Simulation summary

HISS run on SnAgFrCl6 (P312) finished: V/N = 35.6 Å^3/atom
PBEsol run on NiY2F8 (C2/m) finished: V/N = 12.8 Å^3/atom
PBEsol run on Cd3MgSe4 (P-43m) finished: V/N = 27.7 Å^3/atom
r²SCAN+rVV10 run on PdNi3ZrHf2As4 (Cm) finished: V/N = 17.7 Å^3/atom
HSE06 run on Au5LuY2 (Amm2) finished: V/N = 21.9 Å^3/atom
r2SCAN run on InAlW2O8 (C2/c) finished: V/N = 11.1 Å^3/atom
r²SCAN+D3(BJ)-ATM run on AuRbO (I4/mmm) finished: V/N = 23.6 Å^3/atom
WC run on Se (Pm-3m) finished: V/N = 21.7 Å^3/atom; vs observed: Se (P21/c): volume 28.47 Å³/atom (173 K, diffraction)